DFT (PBE) predicts that CoPd2Ni (space group P4/mmm) has an electronic density of states near the Fermi level (within about 0.2 eV) of 1.540 states/eV per atom, a spin polarization P close to the Fermi level of -81.45 % and a highest spin moment of any atom of 1.961 μB.
PET-OMAD-S (machine-learned potential) predicts that BAlAsSb (space group R3m) has an elastic constant C44 of 40.85 GPa, a polycrystalline Poisson's ratio ν (Hill average) of 0.249, an empirically estimated Vickers hardness of 7.262 GPa, a speed of sound (longitudinal, polycrystalline) of 5.497 km s⁻¹, a S-wave velocity of the polycrystalline material of 3.180 km s⁻¹ and a Debye temperature derived from elastic moduli of 384.2 K.
DFT (PBE) predicts that MgNiO2 (space group R-3m) has a lowest q = 0 optical phonon frequency ν_opt (minus sign if imaginary) of 220.7 cm-1.
DFT (PBEsol) gives Y4Sc2InGaN8 (space group Cm) ((001) plane strained biaxially by -2.4%) a directional harmonic mean hole mass ⟨1/mh*⟩⁻¹ of 0.612 m_0, an E(ε) − E(0) of 18.96 meV per atom and an average in-plane stress (tensile positive) of -10.07 GPa.
PET-OMAD-S (machine-learned potential) predicts that Si3C2Ge (space group P3m1) has a lowest q = 0 optical phonon frequency ν_opt (minus sign if imaginary) of 133.8 cm-1.
DFT (PBEsol) predicts that Ti5NbN6 (space group C2/m) ((001) plane strained biaxially by -3%) has a unit-cell parameter a of 9.638 Å, a lattice parameter b of 2.905 Å, a lattice constant c of 8.509 Å, a density of 6.316 g/cm³, an average nearest-neighbor distance of 2.061 Å and a shortest bond length from Nb to its first coordination sphere of 2.134 Å.
SevenNet-0+D3(BJ) (machine-learned potential) predicts that Pb2ZrGeO6 (space group Pmm2) has a volume per atom of 14 Å³/atom.
DFT (PBEsol) gives a 2D form of Fe2AsCl an electronic density of states near the Fermi level (within about 0.2 eV) of 0.457 states/eV per atom, a spin polarization P close to the Fermi level of 38.36 % and a highest spin moment of any atom of 2.271 μB.
WC gives NaCuS (space group P4/nmm) (+1% biaxial strain in the (001) plane) a calculated bandgap energy of 0.3 eV.
r²SCAN+rVV10 predicts that a sheet of TiBr2 (+2.4% uniaxial strain along a shortest lattice vector, other dimensions held) has a conduction band minimum below the vacuum level of 4.3 eV.
DFT (PBE) gives gamma-Ge3N4 (space group Fd-3m) (-1% [110] uniaxial strain) a calculated minimum direct energy gap of 1.905 eV.
DFT (PBE) gives gupeiite (Fe3Si) a Debye temperature derived from elastic moduli of 537.8 K. As measured, Fe3Si (Fm-3m) has a Debye temperature of 501 K (from elastic constants at 0 K).
DFT (PBEsol) predicts that NaCrSe2 (space group R-3m) has a unit-cell parameter a of 3.717 Å, a lattice constant c of 20.21 Å, a density of 4.797 g/cm³, an average nearest-neighbor distance of 2.636 Å, a shortest bond length from Na to its first coordination sphere of 2.954 Å and a largest Na–ligand distance in the first coordination shell of 2.954 Å. When it is measured, a = 3.729, c = 20.48 Å (rhombohedral).
DFT (PBEsol) predicts that ZrSiGe2S8 (space group Immm) has an electronic density of states near the Fermi level (within about 0.4 eV) of 0.323 states/eV per atom.
DFT (PBE) predicts that Cr3Si (space group Pm-3n) has a volume per atom of 11 Å³/atom. When it is measured, the volume is 11.81 Å³/atom (diffraction).
DFT (r2SCAN) predicts that Al3BP2As2 (space group Pmm2) has a calculated minimum direct energy gap of 0.910 eV.
TPSS predicts that CuCrS2 (space group R-3m) (-3% [0001] uniaxial strain) has a directional harmonic mean hole mass ⟨1/mh*⟩⁻¹ of 0.527 m_0 and a highest spin moment of any atom of 2.879 μB. As measured, unstrained CuCrS2 (R3m) has an ordered moment of 2.37 μB (for Cr, by neutron diffraction).
DFT (PBEsol) predicts that Sr2ZrTiO6 (space group P4/mcc) ((001) plane strained biaxially by +1%) (remark: doubtful) has a directional harmonic mean hole mass ⟨1/mh*⟩⁻¹ of 2.026 m_0.
DFT-LDA gives Al6P5As (space group Cm) a calculated minimum direct energy gap of 1.733 eV.
PET-MAD-S 1.6 (machine-learned potential) predicts that Zn5HgS3Te3 (space group P3m1) has a Voigt–Reuss–Hill shear modulus of 24.53 GPa, a Young's modulus (Voigt–Reuss–Hill average) of 64.12 GPa, an elastic constant C11 of 88.33 GPa, an elastic constant C12 of 40.18 GPa, an elastic constant C13 of 33.28 GPa and an elastic constant C33 of 109.2 GPa.
DFT (PBEsol) predicts that SnSi3 (space group P-3m1) ((10-10) plane strained biaxially by -1%) has a lowest q = 0 optical phonon frequency ν_opt (minus sign if imaginary) of 44.76 cm-1.
DFT-LDA gives Pb5C3Ge2 (space group R3m) a calculated bandgap energy of 0.0 eV.
DFT (PBEsol) predicts that Ta2Cl (space group C2/m) has a lowest q = 0 optical phonon frequency ν_opt (minus sign if imaginary) of -104.2 cm-1.
DFT (PBEsol) predicts that Sn3C2Ge (space group I-4m2) (+1% [110] uniaxial strain) (remark: doubtful) has an electronic density of states near the Fermi level (within about 0.2 eV) of 0.100 states/eV per atom.
DFT (PBE) predicts that Zr9V3ReSi (space group P63/mmc) has a unit-cell parameter a of 8.653 Å and a lattice constant c of 8.643 Å.
DFT (PBE) predicts that Sb2GaP2As (space group Imm2) (constrained to the In2GaP2As lattice) has an electronic density of states near the Fermi level (within about 0.2 eV) of 0.553 states/eV per atom.
DFT-LDA gives CdCl2-type NiCl2 (space group R-3m) (at 1.5 GPa) a net magnetic moment μ of 0.7 μB/atom.
DFT (PBE) predicts that cubic Laves phase LaAl2 (space group Fd-3m) has a density of 4.742 g/cm³, an average nearest-neighbor distance of 3.045 Å, a unit-cell parameter a of 8.145 Å and an average nearest-neighbor distance at the 16-coordinate La site of 3.414 Å. In experiments on it, the density is 4.74 g/cm³ (X-ray density) and a = 8.13 Å (MgCu2 type).
MACE-MPA-0 (machine-learned potential) predicts that Cu2CdZnO4 (space group P4/mmm) has a volume per atom of 11 Å³/atom.
DFT (PBEsol) predicts that SnGeSb2Te5 (space group Cm) ((010) plane strained biaxially by -1%) has a calculated bandgap energy of 0.0 eV.
PET-OMAD-S+D3(BJ) (machine-learned potential) predicts that BiAsSb6Se12 (space group Pm) ((001) plane strained biaxially by +0.5%) has a volume per atom of 25 Å³/atom.
DFT (PBE) gives 3R-CuRhO2 ((0001) plane strained biaxially by +2.4%) an E(ε) − E(0) of 8.131 meV per atom and an average in-plane stress (tensile positive) of 4.652 GPa.